In the lab, MnWO4 (P2/c) shows a highest zone-centre phonon of 885 cm⁻¹ (Raman scattering). Calculations on MnWO4 in P2/c with r2SCAN+rVV10 (remark: without LO-TO splitting) yield a highest-frequency Γ mode without LO–TO splitting of 842 cm^-1.
Experiment gives ErPt3 (Pm-3m) a formation enthalpy of -374.4 kJ/mol (powder, direct synthesis calorimetry). With BEEF-vdW, with its ensemble's spread, we obtain for L12 ErPt₃ a formation enthalpy of -1.06 eV/atom.
When LaAgSb2 (P4/nmm) is measured, a = 4.391, c = 10.848 Å (tetragonal ZrCuSi2-type, powder XRD). With r2SCAN, we obtain for LaAgSb2 in P4/nmm a c-axis length of 11.100 Å.
When Y3Sc2Al3O12 (Ia-3d) is measured, the volume is 11.55 Å³/atom (diffraction). With HSEsol, we obtain for cubic Y₃Sc₂Al₃O₁₂ in Ia3̄d, No. 230 an atomic volume of 11.4 A^3/atom.
Measurements on ErPdSb (F-43m) find a band gap of 0.28 eV (polycrystal, Arrhenius slope of high-temperature resistivity). Calculations on ErPdSb in F-43m with optB86b-vdW (remark: 4f levels left out) yield a computed electronic band gap of 0.20 eV.
With LDA, we obtain for orthorhombic Ba₃Gd₂P₄S₁₆ in Pbcn, No. 60 (remark: in its own antiferromagnetic order) a total magnetic moment per atom of 0.00 Bohr magnetons per atom.
Calculations on HoFeO3 in Pnma with revPBE yield a static dielectric constant κ of 53.7.
In experiments on K2ZnSn2Se6 (P4/ncc), a = 8.151, c = 19.57 Å (293 K, diffraction). With BEEF-vdW, we obtain for tetragonal K₂ZnSn₂Se₆ in P4/ncc, No. 130 a unit-cell parameter a of 8.482 Å and a c-axis length of 20.017 Å.
Calculations on cubic Ni₂NbSn in Fm3̄m, No. 225 with PBEsol yield a formation enthalpy of -0.24 eV/atom.
Measurements on FeAl (Pm-3m) find a bulk modulus of 138 GPa (298 K, isothermal). With vdW-DF3-opt2, we obtain for B2 FeAl a bulk modulus K of 185 GPa.
Calculations on orthorhombic Cs₂Sb in Pnma, No. 62 with BLYP yield a computed electronic band gap of 0.00 eV.
With LDA, we obtain for ZnCr2O4 in Fd-3m (remark: the highest of several) an ω_LO(q → 0) of 674 cm^-1.
Calculations on monoclinic InBr₃ in C2/m, No. 12 with optB86b-vdW yield a computed E_g (direct) of 2.37 eV.
Calculations on Lu in P63/mmc with optB88-vdW yield a m_spin(Lu) of 0.00 Bohr magnetons.
In experiments on As2S3 (P21/c), a = 4.22, b = 9.57, c = 11.46 Å (monoclinic layered orpiment, powder XRD, on the paper's own axes). With revPBE, we obtain for orpiment (As2S3) in P21/c (remark: it relaxed far from the starting structure) a unit-cell parameter a of 5.007 Å, a cell parameter along the b axis of 14.432 Å, a c-axis length of 12.396 Å and a lattice angle β of 113.74 degrees.
When Ta (Im-3m) is measured, a = 3.306 Å (cubic, powder). Calculations on cubic Ta in Im3̄m, No. 229 with LAK yield a unit-cell parameter a of 3.356 Å.
Measurements on Cr (Im-3m) find a bulk modulus of 162.79 GPa (298 K). Calculations on Cr in Im-3m with BLYP yield a bulk modulus K of 162 GPa.
Calculations on witherite (BaCO₃) with r2SCAN yield a cohesive energy of 6.06 eV/atom.
With PBE, we obtain for monoclinic Ba₃Sr₂Ti₅O₁₅ in C2/m, No. 12 an ε_∞ of 6.55.
As measured, Rh2S3 (Pbcn) has a = 8.462, b = 5.985, c = 6.138 Å (diffraction, on the paper's own axes). Calculations on bowieite (Rh₂S₃) with r2SCAN yield a unit-cell parameter a of 8.514 Å and a c-axis length of 6.164 Å.
When LuFe2 (Fd-3m) is measured, a = 7.215 Å (MgCu2 type). With HSEsol, we obtain for C15 LuFe2 in Fd-3m a unit-cell parameter a of 7.325 Å.
Calculations on orthorhombic ZrGeTe₄ in Cmc2₁, No. 36 with PBE+D3 yield a computed E_g (direct) of 0.21 eV.
Experimentally, Ba2GaSe4 (P21/c) has a band gap of 1.63 eV (UV/vis/NIR diffuse reflectance). Calculations on monoclinic Ba₂GaSe₄ in P2₁/c, No. 14 with r2SCANh yield a computed E_g (direct) of 1.97 eV.
With r2SCAN+D3, we obtain for monoclinic CdP₄ in P2₁/c, No. 14 a formation enthalpy of -0.14 eV/atom.
As measured, KMgF3 (Pm-3m) has a C44 of 50 GPa (298 K, ultrasonic pulse superposition). Calculations on perovskite KMgF₃ with revTPSS yield a C33 of 134 GPa, a C44 of 46.7 GPa and a C66 of 46.7 GPa.
Calculations on Zr3Al in Pm-3m with revPBE+D3 yield a total magnetic moment per atom of 0.00 Bohr magnetons per atom.
Measurements on Co3Sn2S2 (R-3m) find a = 5.368 Å (rhombohedral). With PBEsol, we obtain for shandite-type Co₃Sn₂S₂ a unit-cell parameter a of 5.294 Å and a c-axis length of 12.970 Å.
In experiments on OsO2 (P42/mnm), the formation enthalpy is -70.4 kcal/mol (298 K). With vdW-DF-cx, we obtain for tetragonal OsO₂ in P4₂/mnm, No. 136 a formation enthalpy of -0.99 eV/atom.
With optB86b-vdW, we obtain for inverse spinel NiFe2O4 in Imma a computed electronic band gap of 0.00 eV.
Experiment gives CsCuS6 (P-1) a band gap of 2.2 eV. Calculations on triclinic CsCuS₆ in P1̄, No. 2 (on the r2SCAN+rVV10 structure) with HISS yield a computed electronic band gap of 2.28 eV.
Experimentally, BiTeI (P3m1) has a formation enthalpy of -82.58 kJ/mol (298 K, EMF data of Aliev and Babanly 2008). Calculations on BiTeI in P3m1 with MS2 yield a formation enthalpy of -0.33 eV/atom.
Measurements on Li3Al2 (R-3m) find a = 4.508, c = 14.259 Å. With vdW-DF2, we obtain for rhombohedral Li₃Al₂ in R3̄m, No. 166 a unit-cell parameter a of 4.484 Å and a c-axis length of 14.105 Å.